Simulation summary

[r2SCAN+rVV10] CS2 (P42/mnm), at 2 GPa: unit-cell edge length a = 4.872 Å, lattice constant c = 5.567 Å, calculated density = 1.913 g cm⁻³, nearest-neighbor distance averaged over all atoms = 1.549 Å; vs measured: CS2 (Cmce) at ambient pressure: density 1.554 g/cm³
[DFT-r2SCAN] monoclinic Al₅NiRu₄ (C2/m), +3% uniaxial strain along [010]: unit-cell edge length a = 12.48 Å, lattice constant b = 4.314 Å, lattice constant c = 5.089 Å, calculated density = 7.533 g cm⁻³, nearest-neighbor distance averaged over all atoms = 2.523 Å, minimum first-shell coordination distance d_min of Al = 2.512 Å
[DFT-r2SCAN] CrRh2Pb (I4/mmm), +2% biaxial strain in the (001) plane: unit-cell edge length a = 4.250 Å, lattice constant c = 7.176 Å, calculated density = 11.91 g cm⁻³, nearest-neighbor distance averaged over all atoms = 2.781 Å, minimum first-shell coordination distance d_min of Cr = 2.781 Å, distance from Cr to its farthest first-shell neighbor = 3.005 Å
[DFT-r2SCAN] C54 titanium digermanide (Fddd), +1% biaxial strain in the (010) plane: unit-cell edge length a = 5.096 Å, lattice constant b = 8.602 Å, lattice constant c = 8.819 Å, calculated density = 6.636 g cm⁻³, nearest-neighbor distance averaged over all atoms = 2.640 Å, minimum first-shell coordination distance d_min of Ge = 2.640 Å; vs measured: TiGe2 (Fddd): a = 8.618, b = 5.037, c = 8.796 Å (powder XRD, on the paper's own axes); unstrained TiGe2 (TiSi2 type, Fddd): density 6.69 g/cm³ (X-ray)
[DFT-r2SCAN] SrCu4Sn2 (I4/mcm): unit-cell edge length a = 8.184 Å, lattice constant c = 7.737 Å, calculated density = 7.424 g cm⁻³, nearest-neighbor distance averaged over all atoms = 2.642 Å, minimum first-shell coordination distance d_min of Sn = 2.650 Å, distance from Sn to its farthest first-shell neighbor = 2.734 Å; vs measured: a = 8.176, c = 7.799 Å (single crystal, diffraction)
[DFT-r2SCAN] orthorhombic Sc₂SSe₂ (Immm): unit-cell edge length a = 3.737 Å, lattice constant b = 5.403 Å, lattice constant c = 11.53 Å, calculated density = 3.993 g cm⁻³, nearest-neighbor distance averaged over all atoms = 2.633 Å
[DFT-r2SCAN] Ni3Ag3Sn2 (P4mm), -2.4% biaxial strain in the (001) plane: unit-cell edge length a = 3.998 Å, lattice constant c = 7.809 Å, calculated density = 9.807 g cm⁻³, nearest-neighbor distance averaged over all atoms = 2.658 Å, minimum first-shell coordination distance d_min of Ag = 2.761 Å, distance from Ag to its farthest first-shell neighbor = 3.136 Å
[DFT-r2SCAN] V2MoO8 (Cmm2): unit-cell edge length a = 3.655 Å, lattice constant b = 19.21 Å, calculated density = 3.783 g cm⁻³, nearest-neighbor distance averaged over all atoms = 1.729 Å, distance from Mo to its farthest first-shell neighbor = 1.902 Å; vs measured: a = 3.62, b = 19.4, c = 4.13 Å (diffraction, on the paper's own axes)